Computed values

Cd<sub>2</sub>HgS<sub>2</sub>Se in I-4m2
functional: WC
computed minimum direct band gap: 0.194 eV

calcium mercury oxide CaHgO<sub>2</sub> in R-3m
functional: HSE06@PBE
computed minimum direct band gap: 4.351 eV

calcium magnesium antimonide CaMg<sub>2</sub>Sb<sub>2</sub> in P-3m1
functional: GW (G0W0 from PBE)
computed minimum direct band gap: 2.025 eV

wurtzite AlN in P63mc, -0.75% uniaxial strain along [11-20]
functional: PBEsol
computed minimum direct band gap: 4.129 eV
measured: unstrained AlN (wurtzite, P63mc): band gap 6.2 eV (300 K, direct)

zinc-blende indium(III) phosphide
functional: HSE06@PBE
computed minimum direct band gap: 1.347 eV
measured: band gap 1.35 eV (cubic (-43m))

InScN2 in P3m1, on the lattice of InAlN2
functional: HSE03
computed minimum direct band gap: 2.789 eV

calcium cadmium phosphide CaCd<sub>2</sub>P<sub>2</sub> in P-3m1
functional: PBE0@PBE
computed minimum direct band gap: 2.338 eV
measured: band gap 1.58 eV (powder, photoluminescence)

brucite MgH2O2 in P-3m1, +1% uniaxial strain along [11-20], other dimensions held
functional: HSE06
computed minimum direct band gap: 6.339 eV